Calculated properties

## SnIn3 (Cm, #8)
PBEsol results
density of states within about 0.2 eV of the Fermi level: 0.351 states/eV per atom
shear modulus (Hill average): 12.20 GPa
Young's modulus (Hill average): 33.15 GPa

## NbTiSr2O6 (I4/m, #87), (001) in-plane biaxial strain of +3%
PBEsol results
density of states within about 0.2 eV of the Fermi level: 0.230 states/eV per atom

## W4N3 (I4/mmm, #139), 2 GPa
PBE results
density of states within about 0.2 eV of the Fermi level: 0.686 states/eV per atom

## AlCu (Pm-3m)
optB86b-vdW results
density of states within about 0.2 eV of the Fermi level: 0.335 states/eV per atom

## CoSc3C4 (Immm, #71), (001) in-plane biaxial strain of +3%
PBEsol results
density of states within about 0.2 eV of the Fermi level: 0.432 states/eV per atom
energy relative to the unstrained cell: 23.72 meV/atom
mean in-plane stress, positive in tension: 11.20 GPa

## TiPbO2Te (I4mm, #107)
PBE results
density of states within about 0.2 eV of the Fermi level: 0.276 states/eV per atom

## NbHfSe4 (P-4m2, #115)
r²SCAN results
density of states within about 0.2 eV of the Fermi level: 0.819 states/eV per atom

## Cu5AgPt2 (Cmmm, #65), (010) in-plane biaxial strain of -1.5%
PBEsol results
remark: doubtful
density of states within about 0.2 eV of the Fermi level: 0.378 states/eV per atom

## Al2GaScAs4 (I4/mmm, #139), cell parameters taken from ScInAl2As4
PBEsol results
density of states within about 0.2 eV of the Fermi level: 0.442 states/eV per atom

## Ni2B (I4/mcm, #140)
PBE results
density of states within about 0.2 eV of the Fermi level: 0.629 states/eV per atom

## Co2Pd2GeSi (P-6m2, #187), cell parameters taken from Pd2Ir2GeSi
PBE results
density of states within about 0.2 eV of the Fermi level: 0.719 states/eV per atom
spin polarisation near the Fermi level: -50.81 %
largest spin moment on one atom: 1.394 μB

## Co6MoTa (P-6m2, #187), 2.5 GPa
PBEsol results
density of states within about 0.2 eV of the Fermi level: 0.966 states/eV per atom

## InSb (C2/m, #12)
r²SCAN results
density of states within about 0.2 eV of the Fermi level: 0.496 states/eV per atom
mean Fermi velocity: 12.00 10⁵ m/s

## CoPt2Ni (P3m1), +1.5% biaxial strain in the (0001) plane
WC results
density of states within about 0.2 eV of the Fermi level: 1.163 states/eV per atom
mean Fermi velocity: 3.102 10⁵ m/s
spin polarisation near the Fermi level: -64.07 %
largest spin moment on one atom: 1.978 μB

## CoTi (P4/nmm, #129)
PBEsol results
density of states within about 0.2 eV of the Fermi level: 1.172 states/eV per atom
mean Fermi velocity: 2.636 10⁵ m/s

## PbZnNi4 (P-6m2, #187)
optB88-vdW results
remark: doubtful
density of states within about 0.2 eV of the Fermi level: 0.660 states/eV per atom

## Ga2NAs (R3m, #160), under +0.75% shear between [11-20] and [0001]
PBE results
density of states within about 0.2 eV of the Fermi level: 0.143 states/eV per atom
energy relative to the unstrained cell: 0.127 meV/atom
shear stress: 0.311 GPa

## GaInPSb (P3m1, #156)
r²SCAN results
density of states within about 0.2 eV of the Fermi level: 0.127 states/eV per atom

## ZrHfCo4Si4 (Cmmm, #65)
AM05 results
density of states within about 0.2 eV of the Fermi level: 0.530 states/eV per atom

## C15 Al2Ca
vdW-DF-cx results
density of states within about 0.2 eV of the Fermi level: 0.456 states/eV per atom

## MnBaSb2 (I4/mmm, #139), (001) in-plane biaxial strain of -2.4%
PBE results
remark: not the ground state
density of states within about 0.2 eV of the Fermi level: 0.807 states/eV per atom
spin polarisation near the Fermi level: -29.07 %
largest spin moment on one atom: 3.804 μB
energy relative to the unstrained cell: 8.846 meV/atom
mean in-plane stress, positive in tension: -1.835 GPa
experimental value: MnBaSb2 (I4/mmm): ordered moment 3.95 μB (for Mn, at 4 K, by neutron diffraction, on a single crystal)

## L12 MnPt3 (Pm-3m)
BLYP results
density of states within about 0.2 eV of the Fermi level: 0.891 states/eV per atom
mean Fermi velocity: 3.902 10⁵ m/s
spin polarisation near the Fermi level: 11.33 %
largest spin moment on one atom: 3.856 μB
experimental value: ordered moment 3.6 μB (Cu3Au type, for Mn, 77 K, neutron diffraction and magnetization)

## TcOsO6 (P4/mmm, #123), uniaxially strained by +1.5% along [001], zero transverse strain
PBEsol results
density of states within about 0.2 eV of the Fermi level: 0.304 states/eV per atom
energy relative to the unstrained cell: 4.983 meV/atom
uniaxial stress, positive in tension: 8.338 GPa

## Mo, 20 GPa
PBE+rVV10L results
density of states within about 0.2 eV of the Fermi level: 0.607 states/eV per atom
mean Fermi velocity: 8.385 10⁵ m/s

## PdNiAuSb (P3m1, #156)
PBEsol results
remark: doubtful
density of states within about 0.2 eV of the Fermi level: 0.663 states/eV per atom
mean Fermi velocity: 3.796 10⁵ m/s

## cubic perovskite NbBaO3 (Pm-3m, #221), 6 GPa
r2SCAN+rVV10 results
density of states within about 0.2 eV of the Fermi level: 0.245 states/eV per atom

## NiPb2N2 (I4/mmm, #139)
PBEsol results
density of states within about 0.2 eV of the Fermi level: 0.756 states/eV per atom

## NbBiLi2Se6 (P4/m, #83)
r²SCAN results
density of states within about 0.2 eV of the Fermi level: 0.286 states/eV per atom

## SnSiSSe3, sheet, on the lattice of SnGeSSe3
PBEsol results
density of states within about 0.2 eV of the Fermi level: 0.127 states/eV per atom

## PbCNi3 (Pm-3m, #221)
PBEsol results
density of states within about 0.2 eV of the Fermi level: 0.680 states/eV per atom

## PdCo5 (R32, #155), uniaxially strained by -3% along [1-100], zero transverse strain
SCAN results
density of states within about 0.2 eV of the Fermi level: 0.711 states/eV per atom
spin polarisation near the Fermi level: -66.44 %
largest spin moment on one atom: 1.875 μB

## Al2RuRh (P4/mmm, #123), cell parameters taken from RhCoAl2
LAK results
density of states within about 0.2 eV of the Fermi level: 0.286 states/eV per atom
mean Fermi velocity: 7.820 10⁵ m/s